Compound	Space group	Method	Remark	Result	lab value
cristobalite-like boron phosphate	-	B3LYP	-	calculated smallest direct gap 9.68 eV	-
trigonal lithium hexafluorozirconate	No. 162	PBE	-	unit cell dimension a 5.059 Å; cell length c 4.700 Å	a = 4.98, c = 4.66 Å
2H-tin disulfide	-	r²SCAN, corrected for spin-orbit coupling	-	enthalpy of formation -0.49 eV/atom	formation enthalpy -153 kJ/mol, or -0.529 eV per atom
La4Cu6MnS10	P-1	LDA	in its own antiferromagnetic order	net magnetic moment μ 0.00 Bohr magnetons per atom	-